Calculated properties

With r²SCAN, we obtain for orthorhombic In2GaAsBi2 [Imm2, orthorhombic] an electronic density of states near the Fermi level (within about 0.2 eV) of 0.063 states/eV per atom.
With EV93, we obtain for K2ZnO2 [I4/mmm] a calculated smallest direct gap of 2.471 eV.
With MACE-MPA-0 (machine-learned potential), we obtain for orthorhombic Ru5Ag3 [Amm2, orthorhombic] an atomic volume of 15.3 A^3/atom.
With HSE06, we obtain for monoclinic ScHf2Zr2 [C2/m, monoclinic] a calculated band-gap energy of 0.00 eV.
With r²SCAN, we obtain for Co4Zn [I4/m] (at 8 GPa) a volumetric strain of -3.827 %.
Calculations on Cd2SnSe2Te [C2/m] with PBEsol (remark: doubtful: it relaxed to a cell whose proportions differ from the given one's by over 8%) yield an electronic density of states near the Fermi level (within about 0.4 eV) of 0.183 states/eV per atom and a maximum phonon frequency at Γ (simulation cell) of 151.9 cm-1.
Calculations on InAlN2 [Pmn21] (-1.6% uniaxial strain along [010]) with PBEsol yield a strain-induced change in total energy of 2.449 meV atom⁻¹ and a uniaxial stress (+ tensile, − compressive) of -3.696 GPa.
With SevenNet-l3i5 (machine-learned potential), we obtain for tetragonal Ag2ZnSiO4 [I-4, tetragonal] an elastic tensor component C44 of 6.96 GPa, a polycrystalline Poisson's ratio ν (Hill average) of 0.449, a longitudinal sound velocity vl (polycrystalline) of 4.471 km/s, a transverse acoustic velocity vT in polycrystalline form of 1.357 km/s and a Debye temperature from elastic wave velocities of 193.3 K.
Calculations on Sc2TeSe [R3m] with HSE06 yield a calculated band-gap energy of 0.00 eV.
With vdW-DF-C09, we obtain for wurtzite cadmium sulfide (+2% axial strain in the [11-20] direction) a calculated smallest direct gap of 1.180 eV. Measurements on unstrained CdS (P63mc) find a band gap of 2.42 eV.
Calculations on trigonal Sn2Sb2Te5 [P-3m1, trigonal] with mBEEF (remark: doubtful: it includes the strain energy of another functional's geometry) yield a ΔEf of -0.17 eV/atom.
Calculations on trigonal ScInGaN3 [P3m1, trigonal] with r²SCAN yield a calculated smallest direct gap of 2.201 eV.